Ga2AlAs2P (Imm2, orthorhombic) | HSE06 | calculated E_gap: 2.09 eV
cubic perovskite sodium tantalate | HSE06 | calculated E_gap: 3.75 eV [expt.: NaTaO3 (phase not stated): band gap = 4.0 eV (powder, NiO-loaded photocatalyst)]
C4HN5 (P2_1/c, monoclinic), 2 GPa | DD-r2SCANH | calculated E_gap: 6.46 eV
B2 VRu | WC | calculated E_gap: 0.00 eV [expt.: band gap = 0 eV (CsCl type, a metal, no gap)]
Hf3ZrO8 (P-4m2, tetragonal), (110) in-plane biaxial strain of -2% | GW (G₀W₀@PBE) | calculated E_gap: 5.88 eV
Y4BSeS2 (Imma, orthorhombic), Imma atomic arrangement with 46% mixed pairs | HISS | calculated E_gap: 0.00 eV
bismuth bromide (BiBr3) (P2_1/c, monoclinic) | PBE0@PBE | calculated E_gap: 4.12 eV
N (Pa-3) | r²SCAN | calculated E_gap: 7.74 eV [expt.: N2 (Pa-3): optical gap = 8.5 eV (film, 6 K, VUV absorption)]
Ag3CuBr8 (R-3m) | PBEsol+D3(BJ) | calculated E_gap: 0.00 eV
niobium disulfide (NbS2) (R-3m, rhombohedral), (0001) in-plane biaxial strain of +2.4% | HSE06+D3(BJ) | calculated E_gap: 0.00 eV [expt.: unstrained NbS2 (phase not stated): band gap = 0 eV (a metal, no gap)]
NpZn3 (Pm-3m) | LDA (remark: not the ground state) | calculated E_gap: 0.00 eV
MgZn2WN4 (I-42m, tetragonal) | PBEsol | calculated E_gap: 2.24 eV
Zn2In2GaGe (P1, triclinic), (001) in-plane biaxial strain of +0.8% | HISS+SOC | calculated E_gap: 0.00 eV
Ni2Au (P-3m1, trigonal) | r2SCAN+SOC | calculated E_gap: 0.00 eV
K4Li2AlGaP4 (I222), +1.5% biaxial strain in the (001) plane, other dimensions held | GLLB-SC | calculated E_gap: 3.10 eV
CdSn2O3 (P4mm, tetragonal) | M06-SX | calculated E_gap: 0.66 eV
Cd2InSbO6 (R3, rhombohedral), uniaxial [0001] strain of +2.25% | r²SCAN | calculated E_gap: 1.29 eV
NaBa2O6At (Fm-3m), -1.2% uniaxial strain along [001] | DSH | calculated E_gap: 4.47 eV
Ti3Co2Cu2 (I4/mmm), at 12 GPa | AM05 | calculated E_gap: 0.00 eV
TaCoIr (P63/mmc) | vdW-DF | calculated E_gap: 0.00 eV
ScVCr2O6 (R3) | PBEsol+DMFT (remark: not the ground state) | calculated E_gap: 1.31 eV
Ba2UCuO6 (I4/m) | PBEsol | calculated E_gap: 0.31 eV
NpPSe (P4/nmm, tetragonal) | HSE06 | calculated E_gap: 0.00 eV
Ti3Ni3PtBi4 (Cm, monoclinic) | GW (G₀W₀@r2SCAN) | calculated E_gap: 0.55 eV
MgAgZn2Se4 (P1, triclinic) | PBEsol | calculated E_gap: 0.00 eV
Cd8Se3Te5 (P3m1, trigonal) | revPBE0 | calculated E_gap: 1.84 eV
Nb4Co3Ni3Cu2 (Pm, monoclinic), (001) in-plane biaxial strain of +0.8% | HSE06 | calculated E_gap: 0.00 eV
HfTiMoPd (P4mm, tetragonal) | optB88-vdW | calculated E_gap: 0.00 eV
K2PbTa2O7 (I4/mmm, tetragonal) | HSE06 | calculated E_gap: 3.43 eV
C4H12Br4FeP (F-43m), +2% biaxial strain in the (001) plane | HSE06+D3 | calculated E_gap: 3.23 eV
MgZnV2O6 (Amm2, orthorhombic), 120° spin spiral | HSE06 | calculated E_gap: 3.98 eV
ZrHf4Co (P4/mmm, tetragonal), in the ZrTi4Co lattice | r²SCAN | calculated E_gap: 0.00 eV